Crystal  System  measured  Functional  Theoretical maximum bandgap in the neighbourhood of the Fermi energy [eV]  Theoretical gap between the highest occupied and lowest unoccupied levels [eV]
β-indium monoselenide  Sc atom occupying an In lattice site, site fraction 1/16  undoped InSe (P63/mmc): band gap 1.27 eV (300 K, optical absorption)  r²SCAN+D3(BJ)  0.925  0.925